MgAl₂SnO₆ (R3, rhombohedral), under biaxial strain of +1.5% in the (0001) plane, other dimensions fixed by PBE0-1/3 => computed band gap 6.5 eV
KTlGeCl₅Br (Imm2, orthorhombic), lattice parameters set to RbTlGeCl₅Br values by r2SCAN meta-GGA => computed band gap 2.0 eV
ordered Mg₀.₂₅Zn₀.₇₅Te (Pmm2, orthorhombic) by DFT (PBEsol) => computed band gap 1.4 eV [expt.: Mg0.25Zn0.75Te (alloy, F-43m): band gap 2.4 eV (UV-vis-NIR transmittance)]
zinc-blende boron phosphide (F4̄3m, cubic) by r²SCANh => computed band gap 2.0 eV [expt.: band gap 2.0 eV (adamantine, 300 K)]
YAgSn₂S₄ (P2/m, monoclinic) by LAK => computed band gap 1.0 eV
C6N4 (P21/c), at 1 GPa by HSEsol => computed band gap 2.9 eV
Zr3HfCu2 (P4/mmm) by optPBE-vdW => computed band gap 0.0 eV
ordered Al₀.₈Ga₀.₂N (Immm, orthorhombic) by HSE06 hybrid DFT => computed band gap 4.6 eV
Ta₃Mo₂ (I4/mmm, tetragonal) by HSE06 hybrid DFT => computed band gap 0.0 eV
InGaNAs (Pmc2₁, orthorhombic) by vdW-DF3-opt1 => computed band gap 0.0 eV
ScCd₃AlO₆ (R3m, rhombohedral) by evGW@r²SCAN => computed band gap 2.4 eV
CaMg2Cu3 (P4/mmm) by HSE12 => computed band gap 0.0 eV
Co₂N (dicobalt nitride) (Pnnm, orthorhombic), +2.4% (001) biaxial strain by LDA (VWN) => computed band gap 0.0 eV
Nb₂Pd (I4/mcm, tetragonal), lattice parameters set to Nb₂Ni values by HSE06 hybrid DFT => computed band gap 0.0 eV
InBiO₄ (Cmmm, orthorhombic) by HSE06 hybrid DFT => computed band gap 0.7 eV
BaLaRu₂Ge₂ (P4mm, tetragonal) by vdW-DF-C09 => computed band gap 0.0 eV
PbZnS2 (Pmn21), at 1 GPa by LC-ωPBE => computed band gap 5.7 eV
Ge₂Nb₂O₇ (C2/m, monoclinic) by HSE06 hybrid DFT => computed band gap 2.8 eV
BaPtSnGe₂ (Fmm2, orthorhombic) by HSE12s+SOC => computed band gap 0.0 eV
Al₄GaSb₄As (Imm2, orthorhombic) by DD-r²SCANH => computed band gap 1.4 eV
AgSnSb (F-43m) by LDA+SOC => computed band gap 0.0 eV
VSe (vanadium monoselenide) (P6₃/mmc, hexagonal), under uniaxial strain of +2% in the [0001] direction, other dimensions fixed by HSE06 hybrid DFT (remark: not the ground state) => computed band gap 1.6 eV
BaCaAu2Sb2 (P-3m1) by r2SCAN meta-GGA => computed band gap 0.0 eV
Cs₃RbPd₂Se₄ (C2, monoclinic) by HSE06 hybrid DFT => computed band gap 1.9 eV